{"formula": "YGa4AlN6", "sg": "P3m1, No. 156", "xc": "PET-OMAD-S (machine-learned potential)", "lowest ω_opt(Γ) (< 0 if imaginary) [cm⁻¹]": -27.91}
{"formula": "InGa5P6", "sg": "P3m1, No. 156", "xc": "GFN1-xTB (tight binding)", "lowest ω_opt(Γ) (< 0 if imaginary) [cm⁻¹]": 39.80}
{"formula": "Al5PAs4", "sg": "Cm, No. 8", "xc": "DFT (PBEsol)", "volume per atom [Å³/atom]": 22.4}
{"formula": "NdS", "sg": "Fm-3m", "case": "-2.4% uniaxial strain along [001]", "xc": "DFT (PBEsol)", "computed bandgap energy [eV]": 0.00, "experiment": "unstrained NdS (NaCl type, Fm-3m): band gap 0 eV (a metal, no gap)"}
{"formula": "SnCSi2O8", "sg": "C2", "case": "-1.5% biaxial strain in the (001) plane", "xc": "DFT-LDA", "computed bandgap energy [eV]": 2.77}
{"formula": "WMo3Te8", "sg": "Pm, No. 6", "case": "(001)-plane biaxial strain: +3%", "xc": "PBE+D3(BJ)", "lattice parameter along the a axis [Å]": 6.499, "unit cell dimension b [Å]": 3.572, "lattice parameter c [Å]": 12.92, "mass per unit volume [g/cc]": 8.280, "avg. NN distance r_NN [Å]": 2.733, "shortest Mo–neighbor distance in the first coordination shell [Å]": 2.692}
{"formula": "ZrSnSe4", "sg": "I-4", "xc": "DFT (PBEsol)", "ΔE_f [eV atom⁻¹]": -0.58}
{"formula": "CsCl-type YRh", "case": "external pressure of 8 GPa", "xc": "r2SCAN meta-GGA", "remark": "without LO-TO splitting", "top zone-centre optical mode [cm⁻¹]": 165}
{"formula": "Tl5RbCl5Br", "sg": "Pmmm, No. 47", "case": "(001)-plane biaxial strain: -0.8%", "xc": "DFT (PBE)", "remark": "doubtful", "electron effective mass m* [m0]": 0.38}
{"formula": "WMoCuAl5", "sg": "P4/mmm, No. 123", "case": "(001)-plane biaxial strain: -0.8%", "xc": "DFT (PBEsol)", "remark": "doubtful", "near-Fermi-level density of states (DOS, window half-width ≈ 0.2 eV) [states/eV per atom]": 0.128}
{"formula": "GeBi3SbTe7", "sg": "P3m1, No. 156", "case": "(0001)-plane biaxial strain: -1.5%", "xc": "optB86b-vdW", "computed bandgap energy [eV]": 0.40}
{"formula": "HfZr3O8", "sg": "C222, No. 21", "case": "(100)-plane biaxial strain: +3%", "xc": "DFT-LDA", "volume per atom [Å³/atom]": 14.1}
{"formula": "YScAl2N4", "sg": "Pmm2, No. 25", "case": "-1.5% uniaxial strain parallel to [100]", "xc": "DFT-LDA", "hole conductivity effective mass (directional harmonic mean) [m0]": 0.429, "strain energy per atom [meV/atom]": 3.395, "longitudinal stress in uniaxial tension (+) or compression (−) [GPa]": -6.912}
{"formula": "Pb", "sg": "Im-3m", "xc": "WC", "near-Fermi-level density of states (DOS, window half-width ≈ 0.2 eV) [states/eV per atom]": 0.585, "average band velocity magnitude at E_F [10⁵ m/s]": 13.25}
{"formula": "tungsten phosphide", "sg": "P-6m2, No. 187", "xc": "DFT (PBEsol)", "ΔE_f [eV atom⁻¹]": -0.50}
{"formula": "CsCl-type SiRu", "sg": "Pm-3m", "xc": "r2SCAN+SOC", "polycrystalline longitudinal elastic wave velocity v_l [km s⁻¹]": 7.179, "isotropic aggregate V_S [km s⁻¹]": 3.776, "Debye temperature derived from elastic moduli [K]": 543.6}
{"formula": "NaMgNdHg", "sg": "F-43m", "xc": "MS2", "remark": "not the ground state", "net spin moment [Bohr magnetons per atom]": 1.08}
{"formula": "antimony trisulfide", "case": "freestanding sheet, -0.5% in-plane biaxial strain", "xc": "DFT (PBEsol)", "remark": "without LO-TO splitting", "top zone-centre optical mode [cm⁻¹]": 294}
{"formula": "MoCd6", "sg": "Fm-3m", "xc": "DFT (PBEsol)", "largest single-site spin moment (m_max) [μB]": 0.124}
{"formula": "B2 MgAg", "case": "(111)-plane biaxial strain: +1.5%", "xc": "vdW-DF-C09", "near-Fermi-level density of states (DOS, window half-width ≈ 0.2 eV) [states/eV per atom]": 0.288, "average band velocity magnitude at E_F [10⁵ m/s]": 12.96, "strain energy per atom [meV/atom]": 4.593, "mean in-plane stress σ_∥ (positive = tensile) [GPa]": 2.573}
{"formula": "AgCuSn", "sg": "I4mm, No. 107", "case": "external pressure of 4 GPa", "xc": "DFT (PBEsol)", "volume per atom [Å³/atom]": 16.6}
{"formula": "MnCu7Sb4", "sg": "Amm2, No. 38", "case": "+2% uniaxial strain parallel to [001]", "xc": "DFT (PBE)", "longest Mn–X distance (X = first-shell neighbor) [Å]": 2.862, "average Poisson strain [%]": -0.738}
{"formula": "LiPdO6Cl", "sg": "P312, No. 149", "xc": "DFT (PBE)", "lowest ω_opt(Γ) (< 0 if imaginary) [cm⁻¹]": 108.5}
{"formula": "copper(I) iodide", "case": "freestanding sheet, +3% in-plane uniaxial strain perpendicular to the shortest lattice vector", "xc": "DFT (PBEsol)", "computed lowest direct band-gap energy E_dir [eV]": 2.030}
{"formula": "SnHgS2", "sg": "P-4m2, No. 115", "xc": "DFT-LDA", "computed bandgap energy [eV]": 0.00}
{"formula": "MnV", "sg": "Pm-3m", "xc": "DFT (PBEsol)", "volume per atom [Å³/atom]": 11.5, "experiment": "volume 12.19 Å³/atom (diffraction)"}
{"formula": "germanium disulfide", "case": "freestanding sheet, +0.8% in-plane biaxial strain", "xc": "SevenNet-l3i5 (machine-learned potential)", "lowest ω_opt(Γ) (< 0 if imaginary) [cm⁻¹]": 117.1}
{"formula": "rutile GeO2", "sg": "P42/mnm", "xc": "PBE0", "computed bandgap energy [eV]": 3.95, "experiment": "band gap 4.6 eV (rutile, single crystal, spectroscopic ellipsometry)"}
{"formula": "rhombohedral lead zirconate", "sg": "R3m, No. 160", "xc": "DFT (PBE)", "total energy with respect to the Pm-3m structure [meV/atom]": -49.96}
{"formula": "YScGa2O6", "sg": "P2_1/c, No. 14", "case": "(001)-plane biaxial strain: -3%", "xc": "SevenNet-0 (machine-learned potential)", "volume per atom [Å³/atom]": 11.9}
{"formula": "wurtzite magnesium telluride", "sg": "P6_3mc, No. 186", "case": "(10-10)-plane biaxial strain: +3%", "xc": "DFT (PBEsol)", "computed bandgap energy [eV]": 2.06, "experiment": "unstrained MgTe (β, wurtzite, P63mc): band gap 3.49 eV (direct)"}
{"formula": "Zr2Ti2CrN5", "sg": "Immm", "case": "+1.5% uniaxial strain along [100]", "xc": "PET-OMat-S (machine-learned potential)", "volume per atom [Å³/atom]": 10.7}